Formula; Symmetry; Case; Functional; Remark; Result; observed
Cr2NiO4; Fd-3m, #227; -; PBEsol; -; formation energy -1.61 eV per atom; formation enthalpy = -1375.7 kJ/mol (cubic, 298 K)
LaO6Sn2Ta; C2/m, #12; -; revPBE; doubtful; hole effective mass (harmonic mean over directions) 1.051 m₀; -
C6Si5Sn; P3m1, #156; -; PBE0@PBE; -; calculated band gap E_g 2.39 eV; -
beta-BFe; Pnma, #62; -; PBEsol; -; magnetic moment per atom 0.59 μ_B/atom; saturation moment per atom = 0.55 μB (beta-BFe type, 4 K, magnetometry)
NbSi5Ta2Ti2; R3m, #160; -; r2SCAN+D3(BJ)-ATM; -; N(E) within ~0.2 eV of E_F 0.509 states/eV per atom; -
BaO6SrZr2; R3m, #160; +2.25% biaxial strain in the (0001) plane; PBEsol; -; "hole effective mass (harmonic mean over directions) 1.324 m₀; strain energy 12.30 meV per atom; average in-plane normal stress (+ tensile, − compressive) 6.192 GPa"; -
InGaAs2; Pmm2; -; r2SCAN; -; energy difference ΔE with respect to the Pmn21 ordered configuration 7.617 meV per atom; -
S2W; Fd-3m, #227; -; PET-MAD-S 1.6 (machine-learned potential); -; volume per atom 17.8 Å³ per atom; S2W (R3m): volume = 17.74 Å³/atom (diffraction)
GeO8Si2Sn; Immm, #71; -1% uniaxial strain along [100]; LAK; -; "hole effective mass (harmonic mean over directions) 1.382 m₀; strain energy 1.539 meV per atom; uniaxial stress (tension positive) -4.857 GPa"; -
InB7N8; Amm2; at 1 GPa; PBE0@PBE; -; calculated direct gap E_g,dir 3.129 eV; -
MnRuV2; P4/mmm, #123; -; SevenNet-l3i5 (machine-learned potential); -; "elastic stiffness constant C44 66.11 GPa; Hill-averaged Poisson ratio 0.387; longitudinal wave speed c_L in a polycrystal 6.960 km/s; transverse sound velocity v_t of the polycrystalline aggregate 2.983 km/s; Debye temperature from elastic constants 428.2 K"; -
zinc blende GeSi; F-43m, #216; -1.6% biaxial strain in the (110) plane; PBE; -; "strain energy 6.287 meV per atom; average in-plane normal stress (+ tensile, − compressive) -2.910 GPa"; -